Calculated properties

Within HSE06 hybrid DFT, magnesium boronitride (space group P63/mmc) ((10-10) biaxial strain, ε = +0.8%) is found to have a V/N of 12.5 Å³/atom. In experiments on unstrained Mg3BN3 (P63/mmc), the volume is 12.46 Å³/atom (diffraction).

Zn2Sc (space group P-62m) was studied in DFT (PBEsol), where its V/N equals 16.6 Å³/atom.

CuZrHf2N (space group P4/mmm) was studied in HISS, where its V/N equals 16.7 Å³/atom.

Zn2Hg5Se7 (space group I-4m2) was studied in SG4, where its V/N equals 27.0 Å³/atom.

CuIr2Hf (space group P4/mmm) was studied in rev-vdW-DF2, where its V/N equals 15.0 Å³/atom.

2H-niobium(IV) selenide ((0001) biaxial strain, ε = +4.5%) was studied in GFN1-xTB (tight binding), where its V/N equals 19.1 Å³/atom. Experiment gives unstrained NbSe2 (P63/mmc) a volume of 21.44 Å³/atom (diffraction).

GaCoFeV (space group F-43m) ((001) biaxial strain, ε = +1.6%) was studied in N12, where its V/N equals 11.5 Å³/atom.

Within BEEF-vdW, BiSr2SbO6 (space group R-3) is found to have a V/N of 15.4 Å³/atom.

Within r2SCAN+D3(BJ)-ATM, LaHfSbO6 (space group P312) is found to have a V/N of 14.3 Å³/atom.

Tl2AsF5 (space group I4mm) was studied in SCAN+rVV10, where its V/N equals 18.3 Å³/atom.

Within MACE-MPA-0 (machine-learned potential), Sr2PtZn (space group R3m) is found to have a V/N of 33.5 Å³/atom.

VLa2MgO6 (space group R-3) was studied in DFT (PBEsol), where its V/N equals 11.7 Å³/atom.